Q: What does r²SCAN give for Zr11VO24 (space group #25)?
A: The largest local magnetic moment (spin contribution) is 0.770 Bohr magnetons.

Q: What does HSEsol give for spinel CdCr2O4 (space group Fd-3m)?
A: The largest local magnetic moment (spin contribution) is 2.488 Bohr magnetons.

Q: What does LDA (VWN) give for MgVPCl (space group #123) (under biaxial strain of -1.5% in the (001) plane)?
A: The largest local magnetic moment (spin contribution) is 2.392 Bohr magnetons.

Q: What does PBE give for CrFeAlSb (space group P21) (+1% uniaxial strain along [001])?
A: The largest local magnetic moment (spin contribution) is 2.145 Bohr magnetons, the elastic strain energy is 0.684 meV/atom and the uniaxial tensile stress (negative in compression) is 1.407 GPa.

Task: estimate the LDA result for MnSbTe3 (space group #12).
Answer: largest local magnetic moment (spin contribution) 3.251 Bohr magnetons

Q: What does PW91 give for cuprous chromite (CuCrO2) (space group #12)?
A: The largest local magnetic moment (spin contribution) is 2.687 Bohr magnetons.
When CuCrO2 (R-3m) is measured, the ordered moment is 2.8 μB (for Cr, give or take 0.2, the largest moment of an elliptical helix, at 5 K, by neutron diffraction, on a single crystal).

Task: estimate the PBE+U result for Zn2V2Ta2O9 (space group #165).
Answer: largest local magnetic moment (spin contribution) 2.630 Bohr magnetons

Task: estimate the PBE result for ilmenite NiTiO3 (space group R-3) (-1.2% uniaxial strain along [1-100]).
Answer: largest local magnetic moment (spin contribution) 1.526 Bohr magnetons, elastic strain energy 1.100 meV/atom and uniaxial tensile stress (negative in compression) -2.637 GPa
As measured, unstrained NiTiO3 (trigonal, R-3) has an ordered moment of 2.2 μB (for Ni, 4.2 K).

Task: estimate the HSE06 result for VSn2NbS8 (space group #10).
Answer: largest local magnetic moment (spin contribution) 1.810 Bohr magnetons

Q: What does PBE+U give for Zn2CrMn2O8 (space group #31)?
A: The largest local magnetic moment (spin contribution) is 3.160 Bohr magnetons.

Task: estimate the PBE+U result for La3Ni5SiO14 (space group #143).
Answer: largest local magnetic moment (spin contribution) 1.940 Bohr magnetons

Q: What does r2SCAN0 give for Na2VO3 (space group #36)?
A: The largest local magnetic moment (spin contribution) is 1.006 Bohr magnetons.

Task: estimate the PBE+U result for KNa3Ni4F12 (space group #6).
Answer: largest local magnetic moment (spin contribution) 1.830 Bohr magnetons

Task: estimate the PBE result for Hf6Fe16Si7 (space group #225).
Answer: largest local magnetic moment (spin contribution) 0.770 Bohr magnetons

Task: estimate the HSE06 result for vanadium dioxide (VO2) (space group #227).
Answer: largest local magnetic moment (spin contribution) 0.973 Bohr magnetons

Task: estimate the LDA result for α-chromia (applied [11-20]–[1-100] shear of +1.2%).
Answer: largest local magnetic moment (spin contribution) 2.188 Bohr magnetons, elastic strain energy 0.244 meV/atom and stress in shear 0.766 GPa
In experiments on unstrained Cr2O3 (corundum, R-3c), the ordered moment is 2.76 μB (for Cr, extrapolated to 0 K).